* Hf5Ge3C in P63/mcm: Meep, on r²SCAN 365 nm extinction ratio as a wire-grid polarizer 35.2 dB, wire-grid polarizer transmittance at 365 nm 64 %
* MoO3 in Pc: r²SCAN+U calculated E$_{g}$^dir 2.53 eV; vs observed: MoO3 (orthorhombic alpha-MoO3, Pnma): smallest direct gap 3.2 eV (nanostructure, diffuse reflectance spectroscopy)
* Ag$_{3}$CuMg$_{4}$Sb$_{4}$ in Cc: HSE06 calculated E$_{gap}$ 0.2 eV
* GaNi$_{4}$Zr$_{4}$Ge$_{2}$As (102) surface in I$\bar{4}$2m, without spin polarization: r²SCAN surface energy γ 2.2 J/m2
* WSc$_{2}$O$_{6}$ (211) surface in P4$_{2}$/mnm: r²SCAN surface energy γ 1.2 J/m2
* Ag$_{2}$Ba in P6/mmm: r²SCAN width of the energy window where the principal components of Re ε differ in sign 0.00 eV, C* (CIE L*C*h) 6, perceptual lightness L* 81, a* value -2, CIE 1976 colour parameter b* 6, plasma energy (minimum over polarisation directions) 3.27 eV
* TiCl$_{2}$ (titanium dichloride) in P6$_{3}$/mmc, without spin polarization: HSE06+D3 calculated E$_{gap}$ 1.2 eV
* MnCN2 in R-3m, temperature: 300: Boltzmann equation in r²SCAN mean ratio of phonon line width to phonon frequency at 300 K (DFT-BTE, r2SCAN) 2.40 %, fractional contribution of intermode tunnelling to κ$_{ph}$ at T = 300 K from the phonon Boltzmann equation in r2SCAN 4.00 %
* Bi$_{2}$PTe$_{3}$IBr$_{2}$ in Cm: HSE06 calculated E$_{g}$^dir 1.48 eV
* SnPbS$_{2}$ in Pmc2$_{1}$: r²SCAN optical dielectric constant calculated with r2SCAN 11.91
* Mo$_{2}$W$_{6}$V$_{3}$ (310) surface in C2/m: r²SCAN surface energy γ 3.5 J/m2
* Pd3Ag2Au3 in I-4m2, spin-orbit: if heavy: the Boltzmann equation for a metal (r²SCAN, scaled by Ziman's formula, with PBEsol's spin-orbit correction) phonon contribution to the resistivity at 77 K from Ziman's formula with the r2SCAN functional and any spin-orbit coupling (SOC) correction 0.64 uOhm cm